Co$_3$GaSnS$_2$ [R$\bar{3}$m] was studied in HSE, where its calculated smallest direct band-gap energy E$_g$,dir equals 0.53 eV.

ZrSnTe$_4$ [Cmc2$_1$] was studied in r²SCAN, where its crystal density equals 5.92 g/cm3, its energy above the convex hull of competing phases equals -5 meV atom⁻¹ and its atomization energy per atom equals 3.64 eV per atom.

Within r2SCANh, Mg2ZnSe2S [P21] is found to have a formation energy of -1.4 eV per atom.

Within r²SCAN, the (100) surface of Ga2AlAsTe3 [Cm] (remark: may be polar) is found to have a surface energy per unit area of 0.4 J/m².

Within r2SCAN+rVV10, a neutral hafnium monovacancy (V$_{\mathrm{Hf}}$) in TlCuHf$_2$Se$_5$ [Cmcm] is found to have a vacancy-induced Δμ$_{tot}$ of 0.00 μ_B.

Experiment gives SrZnO2 (Pnma) a volume of 13.90 Å³/atom (diffraction). Within r²SCAN, SrZnO2 [P3121] is found to have an average volume per atom of 15 A^3/atom.

BaCdAsF [P4/nmm] was studied in HSE06+D3, where its calculated band-gap energy equals 1.6 eV.

Within r²SCAN, Sm$_2$CuAs$_3$O [Pnma] is found to have an average volume per atom of 20 A^3/atom.